We ran PBEsol+DMFT on Ru2CoAl3 [P4/mmm] and found that its largest long-lived d-shell local moment in the paramagnetic state is 0.126 μ_B, its highest instantaneous on-site magnetic moment of the d electrons is 1.381 μ_B and its quasiparticle mass enhancement is 1.249. When tetragonal Ru2YSrSi2 [P4mm] (cell parameters taken from LaYRu2Si2) is calculated with r2SCAN+SOC, the calculated band-gap energy is 0.00 eV. When rhombohedral Lu2C3N6 [R-3c] is calculated with PET-MAD-S 1.6 (machine-learned potential), the average volume per atom is 15.3 Å³ per atom. Measurements on it find a volume of 15.13 Å³/atom (293 K, diffraction). When orthorhombic KSe [Immm] is calculated with DFT-PBEsol, the average volume per atom is 35.2 Å³ per atom.